Calculated properties

Formula & Space group & System & Theory & Remark & top zone-centre optical mode [cm^-1] & measured \\
\hline
iron silicide Fe$_2$Si & P-3m1 & - & r2SCAN meta-GGA & doubtful; without LO-TO splitting & 376 & - \\
SiSe$_2$ & Ibam & pressure: 2 GPa & r2SCAN+D3(BJ) & without LO-TO splitting & 512 & SiSe2 (bulk chain structure of edge-sharing tetrahedra, Ibam) at ambient pressure: highest zone-centre phonon 515 cm⁻¹ (Raman) \\
B2Al2P3Sb & R3m & - & PET-MAD-S 1.6 (machine-learned potential) & without LO-TO splitting & 739 & - \\
vanadium selenide VSe & P6$_3$/mmc & +2% axial strain in the [0001] direction & DFT (PBEsol) & not the ground state; without LO-TO splitting & 252 & - \\
MgZn4Se2Te3 & R3m & - & HSE06 hybrid DFT & without LO-TO splitting & 302 & - \\
Li$_3$PTeSe$_3$ & Cm & ε$_{biax}$ = +1.5% in the (100) plane, all other strains zero & DFT (PBEsol) & without LO-TO splitting & 414 & - \\
rhodium gallium germanide Rh$_2$GaGe & Fm-3m & same cell size and shape as Co$_2$GaGe & HSE06 hybrid DFT & without LO-TO splitting & 256 & - \\
VZn$_2$Al intermetallic & P4/mmm & - & HISS+SOC & without LO-TO splitting & 346 & - \\